Task: estimate the PET-OMat-S (machine-learned potential) result for B substituting for Ge in orthorhombic ZnGeN2 (Pna21) (1 in 8).
Answer: ΔE_sub 0.16 eV

Q: What does hybrid DFT (HSE06) give for C54 RuAl2?
A: The calculated band gap Eg is 0.59 eV.
Experimentally, it has a band gap of 0.3 eV (polycrystal, 95% dense, Arrhenius fit of resistivity above 500 K).

Q: What does DFT (PBEsol) give for a neutral Au-site vacancy (V_Au) (4-fold site) in Sr2Au3Al4Sb (P-4m2) (30-atom simulation cell)?
A: The density of electronic states g(E) within roughly 0.4 eV on either side of the Fermi level is 0.390 states/eV per atom.

Task: estimate the hybrid DFT (HSE06) result for PbVAsO6(11-20) surface (P312) (10.0 Å thin film).
Answer: avg. NN distance rNN 1.776 Å, film thickness measured between the outermost atomic centers 9.555 Å and minimum distance between any two atoms 1.610 Å